First-principles data

compound; space group; system; theory; calculated VBM–CBM gap [eV]; expt.
CH₄N₂Se; Pmc2₁; +3.6% shear strain between [100] and [001]; HSE06+D3; 4.04; -
CuYSi; P4/nmm; -; DFT-HSE06; 0.00; -
Mo₃SSe₅; Cm; +1.5% biaxial strain in the (001) plane; rev-vdW-DF2; 0.87; -
SbBS; R-3m; -; DFT (LDA); 0.00; -
C₄H₁₂Al₂B₁₂Cl₁₂; P2₁/c; at 3 GPa; r²SCAN+D4; 3.39; -
Sn₃Cu₂Ag₂Pd₅; Imm2; -2.4% uniaxial strain along [001]; DFT-HSE06; 0.00; -
B₂PSb; Pmc2₁; -; DFT-HSE06; 0.87; -
BiRh₄P₃S₄; R3; P1 order with 50% unlike pairs; B3PW91; 2.04; -
ordered Ga₀.₂₅Al₀.₇₅As; P4̄3m; -; HSE06@PBE; 1.81; Ga0.25Al0.75As (alloy, F-43m): band gap 2.0 eV (300 K, indirect, Schottky barrier photoresponse)
GaPbBi2; Fm-3m; on the lattice of GaSnBi2; LDA (VWN); 0.00; -
IrFeLaSi₂; F222; F222 order; OFR2; 0.00; -
LuYO₃; R3̄c; -; DFT-HSE06; 4.84; -
GaBN₂; P3m1; -2% biaxial strain in the (0001) plane; DSH; 5.05; -
Si₂HCl₅; P2₁/c; at 1 GPa; HSE06+D3(BJ); 5.92; -
CsCuO; I4/mmm; -; CAM-B3LYP; 5.48; -
Pt₂RhRu₅; P3m1; +1.5% uniaxial strain along [11-20]; mBEEF; 0.00; -
FeMoTi₆; I4/mmm; +2.25% uniaxial strain along [001], other dimensions held; DFT-PBEsol; 0.00; -
In₅N₄Sb; R3m; -; DFT-HSE06; 0.00; -
Hf4BC3; Pm-3m; -; revTPSS; 0.00; -
Sc₃SbTe₂; C2/m; Immm order; vdW-DF2; 0.00; -
AlInSc₂N₄; Cm; -; r²SCAN+rVV10; 1.71; -
AlAgS₂; P3m1; +1.5% shear strain between [1-100] and [0001]; TASK; 3.12; unstrained AlAgS2 (I-42d): band gap 3.13 eV (single crystal, room-temperature gap)
Ga₂ZnSe₄; Fd3̄m; -1.5% uniaxial strain along [110]; DFT-PBEsol; 0.32; unstrained Ga2ZnSe4 (defective stannite, I-42m): band gap 2.32 eV (single crystal, 298 K, optical absorption)
MgSn2Br6; C2/m; -; DFT-HSE06; 3.25; -
Pb₃MgSe₂Te₂; R3m; -3% biaxial strain in the (10-10) plane; DFT-HSE06; 0.99; -
Ru₃Ta; I4/mmm; -; DFT-HSE06; 0.00; -
Ti₂ScBaO₆; P4/mmm; on the lattice of BaLaTi2O6; TASK; 0.00; -
ZnPb₄S₅; R3̄m; on the lattice of Pb4CdS5; DFT-PBEsol; 0.21; -
Ca₃SiO; Imma; +1% uniaxial strain along [010]; DFT-r2SCAN; 0.29; unstrained Ca3SiO (Imma): band gap 0.87 eV (powder, diffuse reflectance)
Ca3CuN2O; P4/mmm; -; HSE12s; 0.00; -
Ta₄Li₃CsS₁₂; Im3̄; -; DFT-HSE06; 0.67; -
LaLiO₂; P4/nmm; -; DFT (LDA); 1.02; -